Simulation summary

In2SeS (R3m); LDA (remark: doubtful: the gap is so narrow that the bands may be inverted); hole effective mass (harmonic mean over directions) 0.096 m0
Cd2OS (P3m1), (0001) biaxial strain, ε = +3.6%; PET-OMat-S+D3(BJ) (machine-learned potential); average volume per atom 21.3 Å³/atom
In2NAs (R3m), [0001] axis strained uniaxially by +2%; r²SCAN; average lateral strain -0.551 %
B1 CaSe; PBEsol; average volume per atom 25.4 Å³/atom
MnCd4S5 (P3m1); r²SCAN; maximum spin magnetic moment on a single atom 4.451 μ_B
Zn2SSe (P3m1); PBEsol0; theoretical lowest direct bandgap 3.259 eV
SiSSe (P3m1), +2.25% [1-100]/[0001] shear strain; PBE+D3(BJ); static k value 13.6
In2GaP2Sb (Imm2); PET-OMat-S (machine-learned potential); average volume per atom 27.4 Å³/atom
In5YN6 (P31m); GFN1-xTB (tight binding); bulk modulus 60 GPa
GeSi4 (R3m), [11-20] axis strained uniaxially by +1.5%; PBEsol; strain energy 2.169 meV per atom; uniaxial stress σ (positive in tension) 2.236 GPa
CSi2 (C2/m), (100) biaxial strain, ε = -2.4%; PBE; average volume per atom 13.0 Å³/atom
WRuIr2O8 (Cmmm), -3% biaxial strain in (100), no Poisson relaxation; r²SCAN; electronic density of states near the Fermi level (within about 0.4 eV) 0.319 states/eV per atom; strain energy 50.12 meV per atom; mean in-plane stress σ_∥ (positive = tensile) -25.98 GPa
In4Te2SeS (P3m1); PBEsol+D3; ΔE_f -0.40 eV per atom
SiO2 (P6222); PBEsol; lowest zone-centre optic mode frequency (negative when imaginary) -64.29 cm⁻¹; average electronic part of the relative permittivity 2.382; n_avg (long-wavelength limit, mean over directions) 1.543; signed birefringence (n_ε − n_ω) 0.006 [expt.: refractive index = 1.54 (high (β) quartz, at 589 nm, average over directions, high-temperature form), size of the birefringence = 0.0066 (β-quartz, at 589 nm); SiO2 (α-quartz, P3121): electronic permittivity = 2.4]
ZrSnS4, sheet; PBE; theoretical band-gap energy 0.27 eV
GaAl2B3N6 (P3m1), +3% [11-20]/[1-100] shear strain; r²SCAN (remark: without LO-TO splitting); highest Γ-point phonon frequency 1230 cm⁻¹
1T-TaS2; PBE+D3(BJ); crystallographic density D_x 7.342 g/cm3; average nearest-neighbor distance 2.466 Å; a-axis length 3.327 Å; length of lattice vector c 5.782 Å; shortest interatomic distance involving Ta 2.466 Å [expt.: density = 7.16 g/cm³ (1s, x-ray), a = 3.36, c = 5.9 Å (1T, 298 K, powder X-ray diffraction)]
CuAl4 (I4/mmm); PBE+D4; electronic density of states near the Fermi level (within about 0.2 eV) 0.328 states/eV per atom
Li2BiNbO6 (R-3), same cell size and shape as Li2TaNbO6; PBEsol; hole effective mass (harmonic mean over directions) 1.995 m0
InScZnO4 (R3m); rev-vdW-DF2; hole effective mass (harmonic mean over directions) 1.822 m0
LiBiF6 (R-3); PBEsol (remark: without LO-TO splitting); highest Γ-point phonon frequency 540 cm⁻¹
AlN (P-6m2); revPBE; theoretical lowest direct bandgap 1.607 eV [expt.: AlN (F-43m): smallest direct gap = 5.93 eV (film, spectroscopic ellipsometry)]
Mg3ZnO4 (Cmmm); PBE; ΔE_f -2.37 eV per atom
ScNbFe4 (P-6m2); PET-OMat-S (machine-learned potential) (remark: without LO-TO splitting); highest Γ-point phonon frequency 334 cm⁻¹
HfWSiGe (Pmmm); PBE; electronic density of states near the Fermi level (within about 0.2 eV) 0.553 states/eV per atom; mean Fermi speed 5.409 10⁵ m/s
BiPSeTe2 (R3m); LDA; ΔE_f -0.06 eV per atom
V3Mn (Cmmm), [001] axis strained uniaxially by +1.2%; PBE; electronic density of states near the Fermi level (within about 0.2 eV) 0.992 states/eV per atom; strain energy 1.113 meV per atom; uniaxial stress σ (positive in tension) 2.399 GPa
4H-Ge, (0001) biaxial strain, ε = -1.5%; PET-OMAD-S (machine-learned potential); strain energy 4.896 meV per atom; mean in-plane stress σ_∥ (positive = tensile) -2.360 GPa
Ba2FeTaO6 (P4/mmm); r²SCAN (remark: not the ground state); electronic density of states near the Fermi level (within about 0.2 eV) 0.152 states/eV per atom; spin polarisation near the Fermi level -70.88 %; maximum spin magnetic moment on a single atom 3.988 μ_B
Pb3Hf2SnO9 (P4mm); rSCAN (remark: doubtful: it includes the strain energy of another functional's geometry); ΔE_f -2.45 eV per atom
LiAgClBr (P4/mmm); PBE; hole effective mass (harmonic mean over directions) 0.569 m0; G_VRH 11.01 GPa; VRH Young's modulus 29.90 GPa; second-order elastic constant C11 48.60 GPa; second-order elastic constant C12 25.39 GPa
ZrNb2IrSi4 (Pm); LDA; electronic density of states near the Fermi level (within about 0.2 eV) 0.442 states/eV per atom